DFT results

## hexagonal MgRh3Sb4 (P63/mmc), non-spin-polarized
r2SCAN+rVV10 results
energy of formation: -0.42 eV/atom

## orthorhombic YThCo3 (Immm)
DFT (r2SCAN) results
net moment: 0.60 μB/atom

## cubic Pd7Te (Fm-3m)
r2SCAN+DMFT at 600 K with a fixed double counting, paramagnetic results
paramagnet's gap by DMFT: 0.0 eV
mass enhancement by DMFT: 1.11
electronic heat capacity coefficient γ by DMFT, per formula unit: 22.2 mJ/(mol K²)
largest instantaneous local moment along one axis by DMFT: 0.63 μB
paramagnet's largest lasting local moment along one axis by DMFT: 0.09 μB

## WB4 (Immm)
DFT (r2SCAN) results
density: 8.83 g/cm³
energy above competing phases: 127 meV/atom
cohesive energy: 6.67 eV/atom
states at Fermi level: 0.07 per eV per atom
measured: WB4 (P63/mmc): density = 10.158 g/cm³

## orthorhombic MnFe3B2 (Amm2)
PBEsol+DMFT at 600 K with a fixed double counting, paramagnetic results
paramagnet's gap by DMFT: 0.0 eV
instantaneous local moment by DMFT: 2.42 μB
lasting local moment by DMFT: 1.93 μB

## orthorhombic Mg2Ga2PN5 (Imm2)
r2SCAN+rVV10 results
energy of formation: -0.83 eV/atom

## orthorhombic Sr4HfZrO8 (Cmmm)
DFT (r2SCAN) results
density: 5.78 g/cm³
energy above competing phases: 29 meV/atom
cohesive energy: 6.41 eV/atom

## monoclinic barium dimolybdate (P21/c)
DFT (r2SCAN) results
computed band gap: 3.49 eV

## LaCoC (P42/mmc)
DFT (r2SCAN) results
shear modulus: 48 GPa
Young's modulus: 127 GPa

## AgNbSiS4 (R-3m)
r2SCAN+rVV10 results
computed band gap: 0.00 eV

## monoclinic Mn6N (C2/m)
DFT (r2SCAN) results
bulk modulus: 85 GPa

## α-BiB3O6 (C2)
DFT (r2SCAN) results
shear modulus: 32 GPa
Young's modulus: 79 GPa

## wurtzite magnesium sulfide
r2SCAN+rVV10 results
volume: 22.5 Å³/atom
measured: MgS (Fm-3m): volume = 17.61 Å³/atom (diffraction)

## orthorhombic MgCrF7 (Imma)
r2SCAN+U results
bulk modulus: 21 GPa

## orthorhombic MoSe (Pmm2)
r2SCAN+rVV10 results
density: 7.42 g/cm³
energy above competing phases: 70 meV/atom
cohesive energy: 4.85 eV/atom
states at Fermi level: 0.18 per eV per atom

## trigonal BaNi9 (P-3), double counting: fixed, bands: pbesol, kelvin: 600
PBEsol+DMFT at 600 K with a fixed double counting results
magnetic ions' share of the states at the poorer edge of the gap by DMFT, taken as 0 if there is no gap or a wide band sets it: 0.00 %

## orthorhombic Hf3AlN (Cmcm)
SCAN results
net moment: 0.00 μB/atom

## ZrMnP2S (P21/m)
r2SCAN+rVV10 results
largest atomic moment: 2.91 μB
magnetisation: 0.00 T
size of the spin polarisation at Fermi level: 0.00 %
lead of parallel spins over the best other order: -31 meV per magnetic atom

## trigonal FeScGaAlN4 (P3m1)
DFT (r2SCAN) results
energy of formation: -1.07 eV/atom

## cubic Cu6ThO8 (Fm-3m)
r2SCAN+U results
bulk modulus: 135 GPa

## tetragonal CdAl2GeAs4 (I-42m), light: sun, lifetime: 1, gap: G0W0, bands: semilocal
G0W0 from r2SCAN, with r2SCAN's spin-orbit correction results
computed band gap in the cell: 1.81 eV

## hexagonal PaFe2 (P63/mmc)
DFT (r2SCAN) results
volume: 15.8 Å³/atom

## monoclinic Ta3O4N (P21/m)
DFT (r2SCAN) results
density: 10.91 g/cm³
energy above competing phases: 84 meV/atom
cohesive energy: 7.44 eV/atom
states at Fermi level: 0.04 per eV per atom

## anti-bixbyite beryllium phosphide, (1 1 1) face
DFT (r2SCAN) results
ionization energy: 4.88 eV

## monoclinic Ni3MoO6 (P21/c)
r2SCAN+U results
volume: 10.5 Å³/atom

## orthorhombic MoMn2C (Pnma), double counting: fixed, bands: r2scan, kelvin: 600
r2SCAN+DMFT at 600 K with a fixed double counting results
magnetic ions' share of the states at the poorer edge of the gap by DMFT, taken as 0 if there is no gap or a wide band sets it: 0.00 %

## cubic MgNb (Pm-3m)
DFT (r2SCAN) results
volume: 18.8 Å³/atom

## tetragonal Mn(NH2)2 (P42/nmc)
r2SCAN+rVV10 results
density: 2.40 g/cm³
energy above competing phases: 42 meV/atom
cohesive energy: 3.59 eV/atom

## tetragonal FeCuAsI (P4/nmm)
r2SCAN+rVV10 results
volume: 22.9 Å³/atom

## YScB2O6 (P-1)
DFT (r2SCAN) results
volume: 10.2 Å³/atom

## monoclinic Fe3ReO8 (C2)
DFT (r2SCAN) results
volume: 10.8 Å³/atom

## monoclinic Nb2Cr4C3 (C2/m)
DFT (r2SCAN) results
largest atomic moment: 1.84 μB
magnetisation: 0.00 T
size of the spin polarisation at Fermi level: 0.00 %
lead of parallel spins over the best other order: -95 meV per magnetic atom